compound & space group & functional & result & lab value \\
\hline
hexagonal CrH & P63/mmc & BEEF-vdW & lattice constant a 2.676 Å; lattice constant c 4.353 Å & a = 2.727 Å (hcp) \\
Eu$_2$W$_3$O$_{12}$ & C2/c & r2SCAN meta-GGA & volume 14 Å³ per atom & volume = 13.89 Å³/atom (diffraction) \\
h-YMnO$_3$ & P6$_3$cm & r2SCAN meta-GGA & spin moment of Mn 3.18 μB & ordered moment = 3 μB (hexagonal ferroelectric, for Mn, neutron diffraction) \\
MnSn$_2$ & I4/mcm & PBE+D3 & formation energy -0.1 eV per atom & formation enthalpy = -27.4 kJ/mol (tetragonal, 298 K) \\